DFT results

2H-CuAlO2 (P63/mmc) (+2% biaxial strain in the (11-20) plane) was studied in PBEsol, where its energy relative to the unstrained structure equals 10.74 meV per atom and its average of the two in-plane principal stresses (tension taken as positive) equals 8.927 GPa.
Within PBEsol, D03 Fe3Ga (+2.25% [001]/[110] shear strain) is found to have an electronic DOS in a window of about ±0.2 eV centered on the Fermi energy of 0.822 states/eV per atom, a Fermi-surface average of vF of 2.533 10⁵ m/s, a spin polarisation in the vicinity of the Fermi level of -38.92 %, a highest spin moment of any atom of 2.410 Bohr magnetons, an energy relative to the unstrained structure of 2.744 meV per atom and a tangential stress of 3.450 GPa. Experiment gives unstrained Fe3Ga (Fm-3m) an ordered moment of 2.5 μB (for Fe).
Rb2CaZnF6 (Fm-3m) was studied in r2SCAN, where its electron effective mass equals 0.50 mₑ.
Within HSE06, orthorhombic lanthanum yttrium oxide (Pnma) ((001) plane strained biaxially by +2.4%, remaining dimensions unchanged) is found to have a computed band gap Eg of 6.16 eV.
Within MACE-MPA-0 (machine-learned potential), Sc4BiSb3 (Cmmm) is found to have a Voigt–Reuss–Hill shear modulus of 38.52 GPa, an E_Hill of 96.37 GPa, a Poisson's ratio (Hill) of 0.251, a longitudinal wave velocity of the polycrystalline aggregate of 4.385 km s⁻¹, a transverse acoustic velocity vT in polycrystalline form of 2.529 km s⁻¹ and an elastic-constant Debye temperature TD of 282.2 K.
Ti3N4 (R-3m) (on the lattice of Hf3N4) was studied in r2SCAN, where its frequency of the lowest Γ-point optical mode (negative values denote imaginary frequencies) equals -326.9 cm^-1.
Within HISS, ScAg2Si2 (I4/mmm) (remark: without LO-TO splitting) is found to have a maximum zone-center phonon frequency (no LO-TO splitting) of 553 cm^-1.
PtPd2Cd (P4/mmm) (lattice parameters set to PtPd2In values) was studied in HSE06, where its computed band gap Eg equals 0.00 eV.
A-type yttria (+3.6% [0001]/[11-20] shear strain) was studied in r2SCAN, where its static dielectric constant ε0 equals 18.8. Experimentally, Y2O3 (Ia-3) has a static permittivity of 15 (gate dielectric).
Within PBEsol, CoIrGe2 (Pmc21) (on the lattice of RuIrGe2) is found to have an electronic DOS in a window of about ±0.2 eV centered on the Fermi energy of 0.478 states/eV per atom, a spin polarisation in the vicinity of the Fermi level of -29.24 % and a highest spin moment of any atom of 0.475 Bohr magnetons.
Ta6C5 (C2/m) was studied in MACE-MPA-0 (machine-learned potential) (remark: without LO-TO splitting), where its maximum zone-center phonon frequency (no LO-TO splitting) equals 685 cm^-1.
ScZnAlO4 (R3m) was studied in PET-OMat-S (machine-learned potential), where its Voigt–Reuss–Hill shear modulus equals 68.43 GPa, its E_Hill equals 181.1 GPa, its C11 equals 267.2 GPa, its C12 equals 122.2 GPa, its C13 equals 119.0 GPa and its C33 equals 282.3 GPa.